{"compound": "MgYSc4", "space_group": "P4/mmm", "system": "(101) surface, 9.6 Å film", "method": "HSE03", "remark": "doubtful: it includes the strain energy of another functional's geometry", "γ_surf [J m-2]": 1.11}
{"compound": "PdNi", "space_group": "P3m1", "system": "(11-20) surface, 6.6 Å film", "method": "HSE06", "remark": "doubtful: the run may have ended in a false, metastable or unconverged electronic or spin state", "DOS near E_F (about ±0.2 eV) [states/eV per atom]": 0.222, "spin polarization near the Fermi level [%]": 7.62, "maximum local spin moment [Bohr magnetons]": 1.189}
{"compound": "NpAsS", "space_group": "P4/nmm", "system": "(100) surface, 5.7 Å film", "method": "MS1", "E_vac − E_CBM [eV]": 3.74}
{"compound": "ScInS3", "system": "neutral Sc vacancy in a sheet, 20-atom cell", "method": "PBEsol", "remark": "doubtful: the cell, or its vacuum, may be too small for this result", "E_vac − E_CBM [eV]": 5.84}
{"compound": "BaCu2GeS4", "space_group": "P3121, trigonal", "system": "neutral V_S (site 2 of 2), 24-atom cell", "method": "HSE06", "calculated largest eigenvalue gap in the neighborhood of the Fermi level [eV]": 2.418, "calculated HOMO-LUMO energy gap ΔE_HL [eV]": 2.418, "expt.": "undoped BaCu2GeS4 (P3121): band gap 2.47 eV (powder)"}
{"compound": "intermetallic Pt2Pd3", "space_group": "I4/mmm, tetragonal", "system": "Au_Pd (next to 8 Pd and 4 Pt), 1 in 15", "method": "HSE12s", "DOS near E_F (about ±0.4 eV) [states/eV per atom]": 1.125}
{"compound": "intermetallic Sc5Co4Ga", "space_group": "P4/mmm, tetragonal", "system": "(101) facet, 9.2 Å film", "method": "rev-vdW-DF2", "remark": "doubtful", "spin polarization near the Fermi level [%]": 11.38}
{"compound": "intermetallic CsKIn2Pb2", "space_group": "P4mm, tetragonal", "system": "neutral Cs_i, 24-atom cell, from the pure elements", "method": "r²SCAN", "remark": "doubtful", "ΔE_f [eV]": 0.78}
{"compound": "gallium aluminum nitride GaAl2N3", "space_group": "P31m, trigonal", "system": "(10-10) facet, 14.1 Å film", "method": "HSE06", "calculated smallest direct gap [eV]": 3.975, "expt.": "GaAl2N3 (alloy, P63mc): band gap 4.87 eV (film, optical transmittance and reflectance)"}
{"compound": "barium aluminum oxide BaAl4O7", "space_group": "C2/c, monoclinic", "system": "neutral V_Al (site 2 of 2), 48-atom cell", "method": "PBEsol", "calculated largest eigenvalue gap in the neighborhood of the Fermi level [eV]": 3.711, "calculated HOMO-LUMO energy gap ΔE_HL [eV]": 0.000}
{"compound": "hafnium molybdenum oxide HfMoO4", "space_group": "I41/amd, tetragonal", "method": "HSE06", "volume per atom [Å^3/atom]": 10.3}
{"compound": "intermetallic Sr7Ag3", "space_group": "P63mc, hexagonal", "system": "In_Ag, 1 in 12", "method": "r2SCAN+SOC", "remark": "doubtful: it includes the strain energy of another functional's geometry", "energy of substitution [eV]": -0.44}
{"compound": "Ba4OBr6", "space_group": "P63mc", "method": "HSE06", "length of lattice vector a [Å]": 10.39, "unit cell dimension c [Å]": 8.010, "expt.": "a = 10.301 Å (single crystal, 173 K, single-crystal X-ray diffraction)"}
{"compound": "Mn6GeGa", "space_group": "Amm2", "method": "PBEsol+DMFT", "largest long-lived d-shell local moment in the paramagnetic state [Bohr magnetons]": 1.952, "highest instantaneous on-site magnetic moment of the d electrons [Bohr magnetons]": 2.623}
{"compound": "SrB2C2", "space_group": "I4/mcm, tetragonal", "method": "PBEsol", "volume per atom [Å^3/atom]": 11.6}
{"compound": "VMo2NbS8", "space_group": "Cm", "system": "neutral S-on-Mo antisite (site 1 of 2), 24-atom cell, from the pure elements", "method": "PET-OMAD-S (machine-learned potential)", "remark": "doubtful: it includes the strain energy of another functional's geometry", "ΔE_f [eV]": 4.90}